Calculated properties

formula & space group & system & method & remark & result & observed \\
\hline
SnGeO4 & Pmmm & (001) surface, 9.8 Å film & MACE-MPA-0+D3(BJ) (machine-learned potential) & - & surface formation energy 1.34 J/m^2 & - \\
Co2Ni5Pd7 & P3m1, no. 156 & Ag_Ni center (site 5 of 5), 20% Ag-doped & r²SCAN & - & density of states within about 0.4 eV of the Fermi energy 0.953 states/eV per atom; spin polarization near EF -60.42 %; net spin magnetisation per cell 9.421 μ_B; largest local spin magnetic moment μ_spin 2.211 μ_B & - \\
VTe4 & P4/nbm & sheet, 1 layer & HSE06+D3(BJ) & - & density of states within about 0.2 eV of the Fermi energy 0.115 states/eV per atom; largest local spin magnetic moment μ_spin 2.020 μ_B & - \\
CoGeNi & P-62m, no. 189 & - & HSE & - & density of states within about 0.2 eV of the Fermi energy 0.323 states/eV per atom & - \\
CuO8P2Zn2 & P-1, no. 2 & (001) surface, thickness t = 18.4 Å & vdW-DF-C09 & - & largest local spin magnetic moment μ_spin 0.562 μ_B & - \\
Ga3In2N5 & Imm2, no. 44 & neutral Ga_In center, 30-atom supercell & optPBE-vdW & - & calculated maximum gap around the Fermi energy 0.676 eV; calculated energy gap between occupied and unoccupied states 0.676 eV & Ga3In2N5 (alloy, P63mc): band gap = 2.05 eV (film, optical transmission) \\
La3STe2 & P-3m1, no. 164 & neutral La_i center, 24-atom supercell & rev-vdW-DF2 & - & density of states within about 0.4 eV of the Fermi energy 0.645 states/eV per atom & - \\
FeNi5 & Cmmm, no. 65 & (010) surface, thickness t = 5.2 Å & HSEsol & - & total magnetic moment per atom 1.26 μ_B/atom & - \\
Ca2Ga2Sr & I4/mmm, no. 139 & - & PET-MAD-S 1.6 (machine-learned potential) & - & lowest zone-center optical phonon frequency (negative if imaginary) 77.35 1/cm & - \\
InGa3Al2As6 & P1 & Ge substituting for As (site 6 of 6), 1 in 12 & r²SCAN & - & calculated maximum gap around the Fermi energy 0.581 eV; calculated energy gap between occupied and unoccupied states 0.000 eV & - \\
AuBa2N2 & C2/c, no. 15 & (010) surface, thickness t = 4.3 Å & r2SCAN+D4 & - & VBM depth below vacuum 1.65 eV & - \\
C4Nb2TaV & R-3m, no. 166 & Ge_C center (next to 3 Nb and 3 Ta), 1 in every 16 substituted & HLE17 & - & density of states within about 0.4 eV of the Fermi energy 0.482 states/eV per atom & - \\
Ga2SeTe & P6_3mc, no. 186 & freestanding sheet, layer count 2 & evGW0@r2SCAN & - & calculated VBM–CBM gap 2.31 eV & GaTe0.5Se0.5 (alloy, monoclinic, C2/m): band gap = 1.8 eV (nanostructure, photoluminescence) \\
Cr4MoS4Se8W & Cm, no. 8 & - & rVV10 & doubtful & volume 19.8 Å³ per atom & - \\
HgMg4SeTe4 & I-4, no. 82 & - & r²SCAN & - & ΔHf -0.95 eV atom⁻¹ & - \\
Au2PdSn2 & C2/c, no. 15 & (001) surface, thickness t = 13.1 Å & rev-vdW-DF2 & - & WF 4.78 eV & - \\
Ba4LaMg5 & P4/mmm, no. 123 & neutral H_i center, 40-atom supercell & GGA-PBEsol & - & density of states within about 0.4 eV of the Fermi energy 0.963 states/eV per atom & - \\
Y2FeCo3 & P63/mmc & (10-10) surface, 4.4 Å film & optPBE-vdW & - & total magnetic moment per atom 0.97 μ_B/atom & - \\
W3CrCN3 & P3m1 & neutral Cr-on-W antisite (site 2 of 3), 32-atom cell & GGA-PBEsol & - & density of states within about 0.4 eV of the Fermi energy 0.528 states/eV per atom & - \\
Ag2CuZn3 & Cmmm, no. 65 & (010) surface, thickness t = 6.3 Å & WC & - & density of states within about 0.2 eV of the Fermi energy 0.398 states/eV per atom & - \\
SnSSe & P63mc & sheet, 1 layer & LDA & - & cleavage energy 0.21 J/m^2 & - \\
FeIr2W & I4/mmm, no. 139 & (100) surface, thickness t = 7.7 Å & r²SCAN & - & total magnetic moment per atom 0.62 μ_B/atom & - \\
Pd2PtZr & Cmcm, no. 63 & - & GGA-PBEsol & - & density of states within about 0.2 eV of the Fermi energy 0.274 states/eV per atom; Hill shear modulus 85.73 GPa; VRH-averaged elastic modulus E 226.7 GPa; ν_VRH 0.322; polycrystalline longitudinal sound velocity 4.985 km/s; transverse elastic wave velocity in the polycrystal 2.554 km/s & - \\
AgGa2In & P4/mmm, no. 123 & Zn_Ag center, 1 in every 8 substituted & HSE & doubtful & substitutional energy 0.08 eV & - \\
Ag9Ga2Sn16 & Cm, no. 8 & dopants on nearby sites & r²SCAN & - & shortest Ga–Ga distance 2.963 Å & - \\
K2MnCl4Br2 & I4/mmm & - & LDA & doubtful: it includes the strain energy of another functional's geometry & ΔHf -1.52 eV atom⁻¹ & - \\
Heusler AlCu2Ti & - & As_Al center, 1 in every 8 substituted & LDA & doubtful: it includes the strain energy of another functional's geometry & substitutional energy 1.39 eV & - \\
BrPZn2 & I-42d, no. 122 & neutral H_i center, 32-atom supercell, elemental reference states & MACE-MPA-0+D3(BJ) (machine-learned potential) & - & formation energy 0.82 eV & - \\
IrTi3 & Fm-3m, no. 225 & (110) surface, thickness t = 6.6 Å & r2SCAN+SOC & - & density of states within about 0.2 eV of the Fermi energy 1.421 states/eV per atom & - \\
O4TaTi & P2/c, no. 13 & (010) surface, thickness t = 16.9 Å & GGA-PBEsol & - & surface formation energy 1.42 J/m^2 & - \\
BPt2Rh & Pmmn, no. 59 & (100) surface, thickness t = 4.2 Å & GGA-PBEsol & - & WF 5.27 eV & - \\
MoRu2Ti3 & P4/mmm, no. 123 & (110) surface, thickness t = 8.7 Å & r2SCAN+SOC & - & WF 4.48 eV & - \\